First-principles data

Q: What does rVV10 give for MgSn3O4 [Pmm2]?
A: The hole effective mass (harmonic mean over directions) is 0.803 m_e, the Voigt–Reuss–Hill shear modulus is 18.98 GPa, the E_Hill is 47.64 GPa and the Voigt-Reuss-Hill Poisson ratio ν_VRH is 0.255.

Task: estimate the r²SCAN result for Hf₂TaSi₆ [#21].
Answer: room-temperature resistivity 13.7 μΩ-cm

Q: What does r²SCAN+SOC give for Mo₂TiSi₃ [#38] ([010] axis strained by +1.5%, remaining dimensions unchanged)?
A: The density of states N(E) averaged over approximately EF ± 0.2 eV is 0.142 states/eV per atom.

Task: estimate the r²SCAN result for Mg₂ZnCdPt₂O₈ [#44] (+0.5% axial strain in the [010] direction).
Answer: E_strained − E_unstrained 0.204 meV/atom and uniaxial normal stress (compression negative) 1.129 GPa

Q: What does PBEsol give for CsKAgSb [#11]?
A: The bulk modulus B is 18 GPa.

Q: What does HSE06 give for ilmenite NiTiO₃ [#148] (+4.5% axial strain in the [1-100] direction) (remark: not the ground state)?
A: The unit-cell parameter c is 13.65 Å, the D_calc is 5.034 g/cm^3, the mean nearest-neighbour distance is 1.896 Å, the shortest Ni nearest-neighbour distance is 2.032 Å, the largest Ni–ligand distance in the first coordination shell is 2.162 Å and the average Poisson strain is -1.411 %.
As measured, unstrained NiTiO3 (hexagonal, R-3) has a density of 5 g/cm³ (298 K). As measured, unstrained NiTiO3 (ilmenite, R-3) has a = 5.032, c = 13.792 Å.

Q: What does AM05 give for PbSnSeS [#25] (ε_biax = +3% in the (100) plane, all other strains zero)?
A: The calculated energy band gap is 0.00 eV.

Q: What does r²SCAN+D3(BJ) give for vacancy-ordered double perovskite Rb₂SnCl₆ (+1% axial strain in the [001] direction)?
A: The mean atomic volume is 28.3 Å3/atom.
When unstrained Rb2SnCl6 (Fm-3m) is measured, the volume is 28.94 Å³/atom (diffraction).

Q: What does r²SCAN give for CdCN₂ [#166] (remark: doubtful: two programs disagree under PBEsol)?
A: The lattice thermal conductivity perpendicular to the c axis at 300 K is 6.263 W/m-K and the κph ∥ c at 300 K is 9.655 W/m-K.

Q: What does DD-RSH-CAM give for NaAlPH [#186]?
A: The calculated energy band gap is 3.53 eV.

Q: What does LDA give for MgZnSe₂ [#156] (pressure: 4.5 GPa)?
A: The calculated energy band gap is 1.83 eV.

Q: What does PBEsol give for Ba₅Bi₂OSe [#123] (remark: without LO-TO splitting)?
A: The top zone-centre optical mode is 214 1/cm.

Q: What does PET-OMat-S (machine-learned potential) give for CaCu₂Al [#194]?
A: The mean atomic volume is 19.4 Å3/atom.

Task: estimate the r²SCAN+D3(BJ) result for CuAlTe₂ [#6] (pressure: 2 GPa) (remark: without LO-TO splitting).
Answer: top zone-centre optical mode 361 1/cm

Task: estimate the rVV10 result for InAlSe₃ [#12] (remark: without LO-TO splitting).
Answer: top zone-centre optical mode 361 1/cm

Q: What does r²SCAN give for LiTiRuBi [#216] (in the LiTiRuSb lattice)?
A: The mean nearest-neighbour distance is 2.703 Å and the ⟨d⟩ from the Bi site to its 8 NNs is 2.703 Å.

Task: estimate the HSE06 result for CuAg [#187].
Answer: lowest zone-center optical phonon frequency (negative if imaginary) 80.35 1/cm

Q: What does HSEsol+SOC give for Ba2SrCa7Mg2 [I4mm]?
A: The density of states N(E) averaged over approximately EF ± 0.4 eV is 0.893 states/eV per atom.

Task: estimate the SCAN result for GaB₃As₃Sb [#156].
Answer: calculated minimum direct energy gap 0.507 eV

Q: What does LDA give for BaSr₂Zn [#123] (remark: doubtful: it includes the strain energy of another functional's geometry)?
A: The formation energy is 0.05 eV/atom.

Q: What does r²SCANh give for InAl₄P₄Sb [#160]?
A: The calculated energy band gap is 1.03 eV.

Task: estimate the r²SCAN result for Sc₂C [#164] ((0001) plane strained biaxially by +1%) (remark: without LO-TO splitting).
Answer: top zone-centre optical mode 459 1/cm

Task: estimate the PBEsol result for LaYAuZn [#216] (remark: without LO-TO splitting).
Answer: top zone-centre optical mode 131 1/cm

Q: What does PET-OMAD-S (machine-learned potential) give for SnSi₃ [#156] (ε_biax = +1.5% in the (0001) plane, all other strains zero)?
A: The E_strained − E_unstrained is 5.343 meV/atom and the average of the two in-plane principal stresses (tension taken as positive) is 2.385 GPa.

Task: estimate the LDA result for Cs2TlVSe4 [I-42m] (-0.75% uniaxial strain along [110]).
Answer: E_strained − E_unstrained 0.010 meV/atom and uniaxial normal stress (compression negative) -0.004 GPa

Q: What does PBEsol give for Zr₂AuCu [#123]?
A: The formation energy is -0.32 eV/atom.

Task: estimate the PBEsol result for RbCs₄AuP₂ [#166].
Answer: C13 5.23 GPa, C33 46.39 GPa, C44 4.43 GPa, Voigt-Reuss-Hill Poisson ratio ν_VRH 0.330, longitudinal wave speed cL in a polycrystal 2.316 km s⁻¹ and speed of sound (shear waves, polycrystal) 1.167 km s⁻¹

Task: estimate the PBEsol result for KAgC₂ [#123] (remark: doubtful: it relaxed to a cell whose proportions differ from the given one's by over 8%).
Answer: mean atomic volume 23.5 Å3/atom

Q: What does mTASK give for HfTiSSe₃ [#156] (pressure: 1.5 GPa)?
A: The calculated minimum direct energy gap is 0.700 eV.

Q: What does r²SCAN+SOC give for CsSnTlCl6 [P312]?
A: The mean atomic volume is 37.6 Å3/atom.

Q: What does HSE06 give for SrBiAsO₆ [#149] ((0001) plane strained biaxially by -1.2%)?
A: The calculated energy band gap is 3.65 eV.

Task: estimate the PBEsol result for K3VO4 [I-42m] (+1% biaxial strain in the (001) plane).
Answer: lowest zone-center optical phonon frequency (negative if imaginary) 69.12 1/cm, orientationally averaged electronic relative permittivity εr,∞ 2.613, isotropically averaged refractive index n(λ → ∞) 1.616 and signed birefringence (nε − nω) -0.004